Computed values

## orthorhombic AlCaLi [Pnma]
DFT-PBEsol results
formation energy: -0.2 eV per atom

## monoclinic RhCoLi2S4 [P2/m], temperature: 300, bands: hse06, carriers: holes, doping: 19
strained cells' stresses (r2SCAN) results
longitudinal elastic constant supplied to AMSET: 142 GPa

## orthorhombic IrBaB [Cmce]
DFT-r2SCAN results
density: 9.09 g/cm3
atomisation energy per atom: 5.44 eV per atom
density of states at the Fermi level: 0.393 per eV per atom

## orthorhombic IrLi3H4 [Cmcm]
DFT-r2SCAN results
total magnetic moment per atom: 0.0 μ_B/atom

## hexagonal Rh2SbTe2 [P63/mmc]
DFT-r2SCAN results
average volume per atom: 23 Å³/atom

## LiCuP [P4/nmm]
DFT-r2SCAN results
average volume per atom: 14 Å³/atom

## LaThBeSi3 [Pmm2]
PBEsol with the coupling to phonons results
linear specific heat coefficient: 8.30 mJ/(mol K²)

## tetragonal LiAlO2 (lithium aluminium oxide) [P4/nmm]
DFT-r2SCAN results
average volume per atom: 10 Å³/atom
measured: LiAlO2 (P41212): volume 10.52 Å³/atom (diffraction)

## orthorhombic CdHg3As2I2 [Pmc21]
r2SCAN+rVV10 results
density: 7.09 g/cm3
E_compound − E_competing phases: 30 meV/atom
atomisation energy per atom: 1.81 eV per atom

## cubic PtCo3N [Pm-3m]
DFT-r2SCAN results
largest site-resolved magnetic moment: 1.70 Bohr magnetons
Js: 1.20 T
magnitude of the spin polarization at the Fermi level: 84 %
lowest energy among non-FM spin configurations, referenced to FM: 81 meV per magnetic atom

## orthorhombic La2O2S (lanthanum oxysulphide) [Amm2]
DFT-r2SCAN results
total magnetic moment per atom: 0.0 μ_B/atom

## cubic RhReZr2 [Fm-3m]
DFT-r2SCAN results
average volume per atom: 18 Å³/atom

## orthorhombic NiYGe2 [Cmcm]
DFT-r2SCAN results
RMS Fermi velocity vF,rms: 5.82 10⁵ m/s

## monoclinic ReMo2KTe3 [P21/m]
r2SCAN+rVV10 results
largest principal plasma frequency: 3.75 eV
plasma frequency anisotropy (ωp,max − ωp,min): 3.37 eV

## LiTaPd2 [I4/mmm]
DFT-PBEsol results
density: 11.51 g/cm3
density of states at the Fermi level: 0.34 per eV per atom

## trigonal Cu3CsS2 [P-3m1]
r2SCAN, of the electrons alone, at long wavelengths results
linear birefringence: 0.510
refraction index: 2.238